DFT results

crystal; symmetry; system; functional; remark; result; experimental value
perovskite KMgF3; Pm-3m; -; PBEsol; -; bulk modulus B 73 GPa; bulk modulus 75.1 GPa (adiabatic)
Co6Ti4ZrLu; I4/mmm; -; LDA; -; calculated Eg 0.00 eV; -
Al2In3P2Sb3; R3m; on the lattice of In3Al2As2Sb3; r2SCAN; -; "⟨dNN⟩ 2.635 Å; mean bond length between the P site and its 4 nearest neighbours 2.582 Å"; -
HgCd5Se4Te2; P3m1; -; PBEsol; -; bulk modulus B 47 GPa; -
AlGa3As2Sb2; P3m1; -3% biaxial strain in the (11-20) plane; optPBE-vdW; without LO-TO splitting; highest phonon wavenumber at q = 0 (without LO–TO splitting) 353 cm-1; -
LuFr3F6; I4/m; -; r2SCAN; doubtful: two programs disagree under PBEsol; hole eff. mass (directional harmonic avg.) 7.667 m₀; -
gadolinium disilicate; C2/m; -0.75% biaxial strain in the (100) plane; PBEsol; -; volume 13.2 Å³/atom; unstrained Gd2Si2O7 (P-1): volume 12.29 Å³/atom (diffraction)
Hg4CdSe2Te3; Imm2; +1% biaxial strain in the (010) plane; PBEsol; -; "elastic strain energy 1.368 meV atom⁻¹; mean biaxial stress (tension positive) 0.691 GPa"; -
In2Sb; C2/m; -; PBEsol; -; "mass density 7.375 g/cm3; ⟨dNN⟩ 3.182 Å; unit cell dimension a 11.75 Å; unit cell dimension b 3.959 Å; lattice constant c 7.147 Å; β (conventional cell) 107.8 °"; -
Zr3S4Te2; P3m1; -; rVV10; without LO-TO splitting; highest phonon wavenumber at q = 0 (without LO–TO splitting) 309 cm-1; -
Cu3RbSe2; P-3m1; -; HLE17; -; hole eff. mass (directional harmonic avg.) 0.918 m₀; -
Al3PAs2; I-4m2; -; LDA; doubtful; me* 0.31 m₀; -
Be2LiNaP2; P-3m1; on the lattice of NaLiBe2As2; HSE06; -; calculated direct gap Eg,dir 2.728 eV; -
indium(II) telluride; C2/m; on the lattice of InSe; HSE06+D3(BJ); -; minimum optical phonon frequency ω_min at the Γ point (imaginary modes negative) 19.02 cm-1; -
L12 Pd3Cr; -; -; PBEsol; -; "DOS near EF (about ±0.4 eV) 1.154 states/eV per atom; maximum local spin moment 3.022 μB"; -
Sn3Ge3Se2Te4; Cm; -; rVV10; -; ΔHf -0.26 eV/atom; -